Calculated properties

LDA gives a sheet of hexagonal MoTe2 (1-layer-thick film) an electron affinity of 4.04 eV. When MoTe2 (P63/mmc) is measured, the electron affinity is 4.14 eV (film, 5.6 nm, UPS valence edge combined with the Tauc gap).